Ba3AsO (Pnma) by r²SCAN+rVV10 -> density 5.67 g/cm³, energy above competing phases 91 meV/atom, cohesive energy 4.26 eV/atom, states at Fermi level 0.71 per eV per atom
Cs3SrH5 (P4/mmm) by r2SCAN -> net magnetic moment 0.00 μB per atom
Tl2CuRhCl6 (thallium copper rhodium chloride) (R3) by r²SCAN+rVV10 -> volume 23.8 Å³ per atom
Ba2PbZrO6 (barium lead zirconium oxide) (Fm-3m) by r2SCAN -> formation energy -2.76 eV per atom
PbHg2Zr4N3 (P-3m1) by r2SCAN -> net magnetic moment 0.00 μB per atom
KThPt2 (Pmmn), (001) surface by r2SCAN -> work function 1.49 eV
intermetallic Mn7Al10Pb2 (P4/nmm) by r2SCAN -> density 5.76 g/cm³, energy above competing phases 34 meV/atom, cohesive energy 3.61 eV/atom
F–Si(O)–Si–CH3 dimers at +1% strain by PBE -> strain and crowding energy 0.87 eV per dimer
surface of HO–Si–Si(O)–Br dimers strained by +1% by PBE -> ionisation energy 4.98 eV
Ti3IrGa5H (titanium iridium gallium hydride) (P-6), spin-unpolarized by r2SCAN -> density 7.99 g/cm³, cohesive energy 4.21 eV/atom, states at Fermi level 0.604 per eV per atom
BAs with 10^17.9 germanium dopant atoms per cubic centimetre, synthesized at 700 °C with the anion share set to 0.9 by VASP (PBEsol) -> log10 of the holes per cm³ 17.75, log10 of the solubility per cm³ 18.01, supersaturation -0.0270 eV
Ni2Ga2Si (nickel gallium silicide) (I4/mmm) by r2SCAN -> density 7.37 g/cm³, energy above competing phases 222 meV/atom, cohesive energy 4.13 eV/atom, states at Fermi level 0.52 per eV per atom
ordered In0.5Al0.5I2 (C2/m) by HSE06+D3 -> volume 35.4 Å³ per atom
intermetallic SrLaIr (F-43m) by PBE -> density 7.57 g/cm³, energy above competing phases 111 meV/atom, cohesive energy 4.75 eV/atom, states at Fermi level 0.55 per eV per atom
CaZnSi (calcium zinc silicide) (P-6m2), (0001) slab, same facet, different termination by r2SCAN -> surface energy 1.23 J/m²
intermetallic VRh (P4/mmm) by r2SCAN -> volume 13.4 Å³ per atom [observed: volume = 13.58 Å³/atom (diffraction)]
Ir–GaP(110) interface by our DFT code (r²SCAN) -> electron barrier 1.32 eV
Li3OI (Pm-3m) by evGW0 from r²SCAN -> least direct gap by evGW0 6.41 eV
intermetallic LaRh3 (R-3m), (0001) slab by RPBE -> adsorption energy of N by RPBE -0.34 eV
BaAc2MgO5 (barium actinium magnesium oxide) (I4/mcm) by r2SCAN -> volume 16.6 Å³ per atom
ThAs2 (Pnma), (101) surface by r²SCAN+rVV10 -> work function 3.66 eV
DyMnSi (Pnma), (102) surface by r2SCAN -> surface energy 1.45 J/m²
ordered Mg0.75Zn0.25O (I4/mmm) by r2SCAN -> formation energy -2.62 eV per atom
LaN2 (lanthanum nitride) (I4/mcm) by PBE -> density 6.44 g/cm³, energy above competing phases 443 meV/atom, cohesive energy 5.35 eV/atom, states at Fermi level 1.07 per eV per atom
silicon under −0.2% strain with bismuth impurities at a concentration of 5×10¹⁶/cm³ by effective-mass theory with HSE06 parameters and dopant level (remark: the next with an even envelope) -> splitting to the next level 18.9 meV
low quartz (SiO2) incorporating an additional 2 B and 3 O (defect charge −2, geometry 186583) by our DFT code (PBEsol) -> energy from the start -1.36 eV
Ti Σ7(21-30) grain boundary with Si by our DFT code (PBE) -> boundary energy 0.430 J/m², segregation energy -0.454 eV per solute, segregation energy of the least bound solute -0.454 eV, boundary expansion 0.529 Å
indium(I) iodide (Fm-3m) by r2SCAN -> density 4.73 g/cm³, energy above competing phases 37 meV/atom, cohesive energy 2.33 eV/atom [observed: InI (Cmcm): cohesive energy = 2.35 eV per atom; InI (phase not stated): density = 5.32 g/cm³ (orthorhombic)]
Sr2AlSbO6 (Fm-3m) by DD-r²SCANH with spin-orbit coupling -> excess of the least direct gap over the band gap by DD-r2SCANH 0.00 eV
In2Hf4N3 (indium hafnium nitride) (R-3m), (0001) slab by r2SCAN -> barrier to splitting gaseous H2 in r2SCAN 0.82 eV, transition-state energy for splitting H2 in r2SCAN 0.82 eV, energy of H2's fragments side by side in r2SCAN 0.10 eV
YRu2Si2 (yttrium ruthenium silicide) (I4/mmm) by r2SCAN -> volume 16.6 Å³ per atom
Ga2AsSb at +0.5% strain by PBEsol -> energy above the binaries 31.5 meV per atom